Calculated properties

Calculations on tetragonal CaZn2In2 (I4/mmm) with DFT-r2SCAN yield a bulk modulus B0 of 56 GPa.
With DFT-HSE06, we obtain for monoclinic SrCdTaN3 (Cc) a formation energy from the elements of -0.76 eV/atom.
With Boltzmann equation in r2SCAN, we obtain for monoclinic BaYbMg3F10 (P21/c) (temperature: 300) an average frequency-normalised phonon broadening at 300 K at the r2SCAN level of 8.1 %.
With r2SCAN+U, we obtain for the (10-14) face of rhombohedral NiSn(BO3)2 (R-3) a surface formation energy of 1.05 J m-2.
Calculations on monoclinic Ag2NbMo2Te6 (C2/m) with r2SCAN+rVV10 yield a modulus of rigidity (G) of 21 GPa and an elastic modulus of 55 GPa.
Calculations on Ca2N (R-3m) with vdW-DF3-opt2 yield a volume per atom of 23.1 Å^3/atom. In the lab, it shows a volume of 24.02 Å³/atom (298 K, diffraction).
With PBEsol, with the gap widened to HSE06's, we obtain for orthorhombic SmPN2 (Pmmn) (remark: 4f levels left out) an electronic part of the relative permittivity after widening the bandgap to that of HSE06 of 5.5 and an ε_static (Eg widened to the HSE06 value) of 14.1.
With DFT-r2SCAN, we obtain for In3Se2S2 (Imma) a formation energy from the elements of -0.64 eV/atom.
Calculations on orthorhombic Au2InGaTe4 (I222) with DFT-HSE06 yield a computed direct band gap of 1.19 eV.
With DFT-HSE06, we obtain for triclinic Ti3O4(TeO3)2 (P-1) a formation energy from the elements of -2.27 eV/atom.
Calculations on hexagonal Mg6GaGe2 (P-62m) with DFT-r2SCAN yield a mean interband contribution to Im ε between 800 and 2500 nm of 17.3, an average C_abs/V of a small sphere in water (λ = 700–1350 nm) of 4.1 μm² per μm³ and an average C_abs/V of a small sphere in water (λ = 400–700 nm) of 8.6 μm² per μm³.
Calculations on the (101) face of tetragonal Rh2PdIn3Ge4 (I4/mmm) with DFT-r2SCAN yield a workfunction of 4.15 eV.
With rev-vdW-DF2, we obtain for tetragonal PrBr2 (I4/mmm) a density of 5.83 g/cm3, a decomposition energy (negative if stable) of -16 meV/atom and a DOS at EF of 0.26 per eV per atom.
With r2SCAN+U, we obtain for tetragonal PtVO4 (I41md) a maximum local moment m_max of 0.88 μ_B, a magnetization of 0.00 T and an energy by which FM order is favored over the best competing order of -4 meV per magnetic atom.
Calculations on orthorhombic Zr2GeO6 (Pbcn) with DFT-r2SCAN yield a net magnetic moment μ of 0.00 Bohr magnetons per atom.
Calculations on NiTe (R3m) (spin-orbit: if heavy) with the Boltzmann equation for a metal (r2SCAN, scaled by Ziman's formula, with PBEsol's spin-orbit correction) yield a phonon-limited resistivity at 77 K from the Ziman formula (r2SCAN, including any spin-orbit correction) of 4.39 μΩ·cm.
With B3LYP, we obtain for rhombohedral SrGe3Se4 (R3m) a computed bandgap of 2.25 eV.
Calculations on orthorhombic CdZnInOF5 (Pna21) with G₀W₀@r2SCAN yield an onset energy of fast electron-initiated impact ionization (G0W0) of 13.9 eV, a computed G₀W₀ QP energy gap taken as input to the ionization rates of 4.82 eV, a G0W0 onset of fast hole-initiated impact ionisation of 11.9 eV and a G0W0 electron lifetime at 15 eV above the CBM of 6.28 fs.
Calculations on the (01-12) face of trigonal ZnTiN2 (P3m1) with DFT-r2SCAN yield a surface formation energy of 1.40 J m-2.
Calculations on monoclinic ZrTa2S6 (C2/m) with r2SCAN+rVV10 yield a formation energy from the elements of -1.36 eV/atom.
With HSE06, on the structure from r2SCAN, we obtain for tetragonal LiGd3W3SiO16 (P-4) a high-frequency dielectric constant of 3.79.
Calculations on the (100) surface of Bi2O3 (Iba2) with r2SCAN+rVV10 yield a surface formation energy of 0.38 J m-2.
Calculations on tetragonal Sc2Mo3GeB2 (I-42m) with DFT-r2SCAN yield a volume per atom of 14.2 Å^3/atom.
Calculations on trigonal GaAsHI (P3m1) with DFT-HSE06 yield a computed bandgap of 1.06 eV.